DFT results

[HSE] orthorhombic K2MgNb2O4F6 (Fmm2): computed least direct gap = 4.60 eV, computed band gap with spin-orbit coupling = 3.45 eV
[learned potential, on a structure that it relaxed and DFT didn't] monoclinic Cd2SnGeN4 (Pc), (010) surface, slab: large: adsorption energy of O by a learned potential, on a structure that it relaxed and DFT didn't = 2.14 eV, adsorption energy of S by a learned potential, on a structure that it relaxed and DFT didn't = -0.50 eV, adsorption energy of O less that of S by a learned potential, on a structure that it relaxed and DFT didn't = 2.64 eV
[GGA-PBEsol] cubic Sc3Zn2AlN (Fd-3m), helium in an interstitial position: binding energy of one added He atom = -1.93 eV, volume that one added He atom takes up = 0.7 Å³, change of the cell's net moment with one He atom added = 0.00 μB
[r2SCAN+rVV10] rhombohedral CsRbNi9In11 (R3m): energy of formation = -0.21 eV per atom
[r²SCAN] hexagonal RbC9 (P6_3/mmc): density = 2.39 g/cm³, energy above competing phases = 15 meV/atom, cohesive energy = 6.97 eV/atom, states at Fermi level = 0.26 per eV per atom
[RPBE] trigonal Sc2Hf5NbN8 (P-3m1), (10-10) surface: adsorption energy of OH by RPBE = -2.18 eV
[vdW-DF3-opt2] monoclinic Tl3GeS3 (C2/m): volume = 33.5 Å³ per atom
[r²SCAN] monoclinic K2SeS4 (C2): electronic permittivity by r2SCAN = 3.70
[the study of doping limits (r2SCAN+rVV10, against HSE06's band edges)] monoclinic RbSbOF4 (P2_1/m): n-type doping limit below the conduction-band bottom = 0.23 eV
[r²SCAN] vimsite (CaB2O2(OH)4): volume = 8.1 Å³ per atom [measured: volume 8.18 Å³/atom (diffraction)]
[r2SCAN+rVV10] CsCu3S2 (P-3m1): energy of formation = -0.59 eV per atom
[r²SCAN] SiC (Cmc21): energy of formation = -0.24 eV per atom [measured: SiC (phase not stated): formation enthalpy -15 kcal/mol (298 K)]
[r²SCAN] orthorhombic YOsIr (Imma), (211) surface: work function = 3.98 eV
[r²SCAN] ilmenite-type NaNbO3 (R-3): density = 4.25 g/cm³, energy above competing phases = -49 meV/atom, cohesive energy = 5.95 eV/atom [measured: NaNbO3 (orthorhombic, Pbcm): density 4.55 g/cm³]
[r²SCAN] tetragonal AcNi2B2C (I4/mmm), (112) surface, NSP calculation: work function = 3.02 eV
[MS2] tetragonal PrNiB (P4/nmm), hydrogen in an interstitial position (remark: 4f moments left out): change of the cell's net moment with one H atom added = 0.00 μB
[r²SCAN] rhombohedral Ba2Cu3Ag14 (R-3m): shear modulus = 27 GPa, Young's modulus = 73 GPa
[r²SCAN] NiAlGe (F-43m), (100) surface, no spin: surface energy = 1.84 J/m²
[r²SCAN] cubic TaIrSi (F-43m), (111) surface (remark: may be polar): surface energy = 2.38 J/m²
[r2SCAN+rVV10] CuPt-ordered In2SbAs (R3m): volume = 31.4 Å³ per atom
[r²SCAN] delafossite CuFeO2 (R-3m): overpotential of oxygen evolution = 0.48 V, free energy of the step from OH to O = 1.55 eV, free energy of adsorbed OH = 1.06 eV, distance from 1.6 eV of the free energy of the step from OH to O = 0.05 eV
[r2SCAN+rVV10] rhombohedral Rb4CdW2O6F6 (R-3m): volume = 16.9 Å³ per atom
[r²SCAN] AgBiO3 (Pn-3): energy of formation = -0.59 eV per atom
[r²SCAN] hexagonal LaAl3C3 (P6_3/mmc): bulk modulus = 151 GPa
[GGA-PBEsol] trigonal TiNbMo (P3m1), (01-12) surface: surface energy = 2.55 J/m²
[r²SCAN] Sr7Ge2S6 (Fmm2): density = 3.57 g/cm³, energy above competing phases = 163 meV/atom, cohesive energy = 4.46 eV/atom
[r2SCAN+rVV10] monoclinic KGe3P3 (C2/m): volume = 23.7 Å³ per atom
[r²SCAN] hexagonal LiTaMo3S8 (P6_3/mmc): density = 5.07 g/cm³, energy above competing phases = -20 meV/atom, cohesive energy = 4.99 eV/atom
[r²SCAN] monoclinic Mg2Te3O8 (C2/c): volume = 14.6 Å³ per atom
[r²SCAN] tetragonal CoPt2 (I4/mmm), (103) surface: work function = 5.21 eV
[r2SCAN+rVV10] orthorhombic K2PdSe2 (Cmc2_1): energy of formation = -1.03 eV per atom
[r2SCAN+rVV10] wurtzite BAs (P6_3mc), (11-20) surface: surface energy = 1.54 J/m²